{"formula": "In1 Mg2 Zr1", "sg": "P4/mmm", "xc": "HSE", "formation energy per atom [eV/atom]": -0.25}
{"formula": "Au1 Mo1 Ti1", "sg": "P4/nmm", "xc": "SevenNet-0 (machine-learned potential)", "formation energy per atom [eV/atom]": -0.42}
{"formula": "C1 Nb2 Zr1", "sg": "Cmmm", "xc": "HSE", "remark": "doubtful: it includes the strain energy of another functional's geometry", "formation energy per atom [eV/atom]": -0.50}
{"formula": "Al3 Cu2 Ta3", "sg": "P3m1", "xc": "revTPSS", "remark": "doubtful: it includes the strain energy of another functional's geometry", "formation energy per atom [eV/atom]": 0.03}
{"formula": "Cl6 Po1 Rb2", "sg": "Fm-3m", "xc": "DFT-LDA", "formation energy per atom [eV/atom]": -1.66}
{"formula": "Al1 C2 Nb1 Ti2", "sg": "P3m1", "xc": "rMS-RPBEl", "remark": "doubtful: it includes the strain energy of another functional's geometry", "formation energy per atom [eV/atom]": -0.78}
{"formula": "As1 C2 Ga1 V4", "sg": "P-6m2", "xc": "r²SCAN", "formation energy per atom [eV/atom]": -0.62}
{"formula": "Ta5NbN6", "sg": "P-6", "xc": "r²SCAN", "formation energy per atom [eV/atom]": -1.35}
{"formula": "Ge8 Pb1 Sn3", "sg": "Cm", "xc": "MACE-MPA-0 (machine-learned potential)", "formation energy per atom [eV/atom]": 0.09}
{"formula": "K3 Pb1 Se3", "sg": "C2/m", "xc": "PET-MAD-S 1.6 (machine-learned potential)", "formation energy per atom [eV/atom]": -1.07}
{"formula": "CaBeZn2O4", "sg": "I-42m", "xc": "r²SCAN", "remark": "doubtful: it relaxed to a cell whose proportions differ from the given one's by over 8%", "formation energy per atom [eV/atom]": -2.28}
{"formula": "Co1 Pt1", "sg": "P4/nmm", "measured": "Co1 Pt1 (P4/mmm): formation enthalpy = -25 kJ/mol (thermochemical compilation)", "xc": "GGA-PBEsol", "formation energy per atom [eV/atom]": -0.04}
{"formula": "Ge2 Ir2 La1 Mg1", "sg": "P-3m1", "xc": "r²SCAN", "formation energy per atom [eV/atom]": -0.74}
{"formula": "TiPdPtTe3Se3", "sg": "R3", "xc": "vdW-DF3-opt2", "remark": "doubtful: it relaxed to a cell whose proportions differ from the given one's by over 8%", "formation energy per atom [eV/atom]": -0.45}
{"formula": "InZnGa6", "sg": "P4/mmm", "xc": "HSE", "formation energy per atom [eV/atom]": 0.07}
{"formula": "Al4 Ba1 Sr1", "sg": "F-43m", "xc": "GGA-PBEsol", "formation energy per atom [eV/atom]": -0.26}
{"formula": "In3 P1 Te4 Zn1", "sg": "P1", "xc": "r²SCAN", "formation energy per atom [eV/atom]": -0.47}
{"formula": "ScNi2P2", "sg": "P-3m1", "xc": "RPA@r²SCAN", "formation energy per atom [eV/atom]": -0.86}
{"formula": "Sc2YN3", "sg": "P21/m", "xc": "GGA-PBEsol", "formation energy per atom [eV/atom]": -1.98}
{"formula": "Ge1 Hf1 Si3 Ti1", "sg": "C2", "xc": "HSE", "formation energy per atom [eV/atom]": -0.48}
{"formula": "Co2 Pb3 Sn1", "sg": "Fmm2", "xc": "GGA-PBEsol", "formation energy per atom [eV/atom]": 0.18}
{"formula": "As1 Cl1 Se1", "sg": "C2/m", "xc": "PET-MAD-S 1.6+D3(BJ) (machine-learned potential)", "formation energy per atom [eV/atom]": -0.44}
{"formula": "Ag1 In1 Se3 Sr1", "sg": "Cmcm", "xc": "r²SCAN", "formation energy per atom [eV/atom]": -1.02}
{"formula": "BaY2O4", "sg": "Fd-3m", "xc": "HSE", "formation energy per atom [eV/atom]": -3.42}
{"formula": "Sr2CaWO6", "sg": "I4/m", "xc": "GGA-PBEsol", "formation energy per atom [eV/atom]": -2.89}
{"formula": "Ag1 La2 Y1", "sg": "P4/mmm", "xc": "optB88-vdW", "formation energy per atom [eV/atom]": -0.06}
{"formula": "Ga1 Si5", "sg": "P-3m1", "xc": "GGA-PBEsol", "formation energy per atom [eV/atom]": 0.36}
{"formula": "As2 Cu1 Sc3 Te2", "sg": "P-4m2", "xc": "r²SCAN", "formation energy per atom [eV/atom]": -0.94}
{"formula": "As2 Cd1 Mg1 Rb2", "sg": "P-4m2", "xc": "DFT-LDA", "remark": "doubtful: it includes the strain energy of another functional's geometry", "formation energy per atom [eV/atom]": -0.57}
{"formula": "Ge1 Li2 Sn1 Te4", "sg": "Fmm2", "xc": "PET-OMat-S (machine-learned potential)", "formation energy per atom [eV/atom]": -0.45}
{"formula": "Ga1 N1 Ti2", "sg": "R3m", "xc": "GGA-PBEsol", "formation energy per atom [eV/atom]": -1.32}
{"formula": "Al2 Cu2 Ir1 Pt1 Zr2", "sg": "P-4m2", "xc": "PET-MAD-S 1.6 (machine-learned potential)", "formation energy per atom [eV/atom]": -0.74}